{"formula": "NiCoFe₄O₈", "sg": "R3m, no. 160", "xc": "r²SCAN+U", "total magnetic moment per atom [Bohr magnetons per atom]": 0.79, "measured": "Co0.5Ni0.5Fe2O4 (cubic spinel, Fd-3m): saturation moment per atom 0.3471 μB (nanostructure, 10 K, vibrating sample magnetometry)"}